Comparing methods with experiment: formation energy

B19 MgCd
- calculated, r2SCAN: -0.105 eV/atom
- calculated, r²SCANh: -0.107 eV/atom
- calculated, PBEsol: -0.126 eV/atom
- calculated, LDA: -0.143 eV/atom
- calculated, r²SCAN+rVV10: -0.106 eV/atom
- experiment: -16.7 kJ/mol for CdMg, or -0.0867 eV/atom (formation enthalpy, 298 K)

GdCl3·6H2O (P2/c)
- calculated, r²SCAN+rVV10: -1.407 eV/atom
- experiment: -2863 kJ/mol for GdCl3(H2O)6, or -1.349 eV/atom (formation enthalpy, monoclinic)
- experiment: -2865 kJ/mol for GdCl3(H2O)6, or -1.35 eV/atom (formation enthalpy, 298 K)
- experiment: -684.24 kcal/mol for GdCl3(H2O)6, or -1.3487 eV/atom (formation enthalpy, 298 K)

Heusler Ni2MnSn (Fm-3m)
- calculated, r2SCAN: -0.241 eV/atom
- calculated, PBEsol: -0.167 eV/atom
- calculated, PBE0: -0.332 eV/atom
- calculated, HSE06: -0.328 eV/atom
- calculated, PBE: -0.161 eV/atom
- experiment: -118.8 kJ/mol, or -0.3078 eV/atom (formation enthalpy, 298 K, direct reaction calorimetry)

TlSe-type TlS
- calculated, vdW-DF-cx: -0.241 eV/atom
- calculated, HSE06: -0.257 eV/atom
- calculated, revPBE: -0.183 eV/atom
- calculated, PBEsol: -0.214 eV/atom
- calculated, PBE0: -0.277 eV/atom
- experiment: -52.72 kJ/mol, or -0.2732 eV/atom (formation enthalpy, 298 K)

BaSO3 (P21/m)
- calculated, LDA: -2.68 eV/atom
- calculated, PBEsol: -2.318 eV/atom
- calculated, PBE: -2.172 eV/atom
- calculated, r2SCAN: -2.364 eV/atom
- calculated, HSE06: -2.254 eV/atom
- experiment: -282.5 kcal/mol, or -2.45 eV/atom (formation enthalpy, 298 K)

La2Zn17 (R-3m)
- calculated, PET-OMat-S (machine-learned potential): -0.267 eV/atom
- calculated, PBEsol: -0.269 eV/atom
- calculated, PBE: -0.266 eV/atom
- calculated, SevenNet-0 (machine-learned potential): -0.272 eV/atom
- calculated, r2SCAN: -0.298 eV/atom
- experiment: -473 kJ/mol, or -0.258 eV per atom (formation enthalpy, give or take 0.036, at 298 K, by solution calorimetry in tin)
- experiment: -473.2 kJ/mol, or -0.2581 eV/atom (formation enthalpy, powder, 298 K, solution calorimetry in liquid tin)

SnSb4Te7 (P-3m1)
- calculated, rev-vdW-DF2: -0.158 eV/atom
- calculated, optB86b-vdW: -0.148 eV/atom
- calculated, rVV10: -0.153 eV/atom
- calculated, r²SCAN+rVV10: -0.158 eV/atom
- calculated, vdW-DF2: -0.143 eV/atom
- experiment: -202.4 kJ/mol, or -0.1748 eV/atom (formation enthalpy, 298 K, EMF measurements)

P-phase NaNbO3 (Pbcm)
- calculated, PBEsol: -2.564 eV/atom
- calculated, r2SCAN: -2.74 eV/atom
- calculated, PBE: -2.506 eV/atom
- calculated, PBE0: -2.605 eV/atom
- calculated, LDA: -2.809 eV/atom
- experiment: -1299 kJ/mol, or -2.692 eV/atom (formation enthalpy, orthorhombic perovskite, powder, 298 K, oxide melt solution calorimetry with thermochemical cycle)
- experiment: -1315.9 kJ/mol, or -2.7277 eV/atom (formation enthalpy, 298 K)
- experiment: -1325 kJ/mol, or -2.747 eV/atom (formation enthalpy, rhombic, 298 K)

KMnO4 (Pnma)
- calculated, r²SCAN+rVV10: -1.595 eV/atom
- calculated, r2SCAN: -1.561 eV/atom
- calculated, r²SCAN+U+rVV10: -1.336 eV/atom
- calculated, PBEsol: -1.567 eV/atom
- calculated, HSE06: -1.068 eV/atom
- experiment: -837.2 kJ/mol, or -1.446 eV/atom (formation enthalpy, 298.15 K)
- experiment: -813 kJ/mol, or -1.4 eV/atom (formation enthalpy, 298 K)
- experiment: -813.4 kJ/mol, or -1.405 eV/atom (formation enthalpy, 298 K)

palmierite-type Ba3(PO4)2
- calculated, HSE06: -3.01 eV/atom
- calculated, PBE: -2.873 eV/atom
- calculated, r2SCAN: -3.151 eV/atom
- calculated, MACE-MPA-0 (machine-learned potential): -3.03 eV/atom
- calculated, LDA: -3.314 eV/atom
- experiment: -969.1 kcal/mol, or -3.233 eV/atom (formation enthalpy, crystalline)
- experiment: -992 kcal/mol, or -3.31 eV/atom (formation enthalpy, 298 K)
- experiment: -4174 kJ/mol, or -3.328 eV/atom (formation enthalpy, 298.15 K)

CaCu5-type LaNi5
- calculated, vdW-DF3-opt2: -0.301 eV/atom
- calculated, PBE: -0.278 eV/atom
- calculated, HSE06: -0.282 eV/atom
- calculated, PBEsol: -0.265 eV/atom
- calculated, LDA: -0.274 eV/atom
- experiment: -158.9 kJ/mol, or -0.2745 eV/atom (formation enthalpy, CaCu5 type)

NaI·2H2O (P-1)
- calculated, r²SCAN+rVV10: -1.175 eV/atom
- experiment: -883.2 kJ/mol for NaI(H2O)2, or -1.144 eV/atom (formation enthalpy, 298 K)